DFT results

Mg2TaPd3 [P4/mmm]
functional: WC
density of states within about 0.4 eV of the Fermi energy: 0.457 states/eV per atom

anatase-type SnO2 [I41/amd]
functional: PBEsol
volume per atom: 13.8 Å³ per atom
experimental value: SnO2 (P42/mnm): volume = 11.91 Å³/atom (diffraction)

BSe, sheet
functional: r²SCAN+D3(BJ)
E_vac − E_VBM: 5.85 eV

ordered LaZn₀.₅Cd₀.₅Si [Pc], superlattice, 2/2 stacking
functional: PBEsol
calculated E_gap: 0.00 eV

HfTiBr3Cl3 [P31m], 1 + 1 superlattice
functional: r²SCAN+D3(BJ)
remark: doubtful: the k-mesh, or the interpolation on it, may be too coarse
net magnetization: 0.07 μB per atom

Ta₅Ru [C2/m]
functional: PBEsol
density of states within about 0.4 eV of the Fermi energy: 0.731 states/eV per atom

ordered ZrIn₀.₅Ga₀.₅ [Cmmm]
functional: HSE06
calculated E_gap: 0.00 eV

Li2MnCl4 [Cmmm]
functional: r2SCAN
calculated E_gap: 3.03 eV